DFT (LDA) predicts that thiourea (CH4N2S) (Pnma, No. 62) (at a pressure of 6 GPa) has a theoretical direct gap Eg,dir of 2.916 eV.
DFT-HSE06 predicts that ZnInAsSe (R3m, No. 160) has a theoretical direct gap Eg,dir of 1.044 eV and a median photon energy of the optical transitions of 5.231 eV.
HSE06+D3(BJ) gives ordered Hf0.25Zr0.25Ti0.5SSe (C2/m, No. 12) a theoretical direct gap Eg,dir of 0.299 eV.
SOGGA gives CsTlLi2Br4 (I-42m) a theoretical direct gap Eg,dir of 3.649 eV.
DD-RSH-CAM+SOC predicts that YCuSnS3 (P21/m) (-1.5% biaxial strain in the (001) plane) has a theoretical direct gap Eg,dir of 2.372 eV.
DD-RSH-CAM predicts that rock salt yttrium nitride (Fm-3m, No. 225) has a theoretical direct gap Eg,dir of 1.549 eV. Measurements on it find a smallest direct gap of 1.45 eV (powder, optical absorption edge).
DFT-HSE06 predicts that rutile (titanium dioxide) has a theoretical direct gap Eg,dir of 3.383 eV. As measured, it has a smallest direct gap of 3.2 eV (rutile).
LAK gives In6AlGaPtO8 (F-43m, No. 216) a theoretical direct gap Eg,dir of 1.294 eV.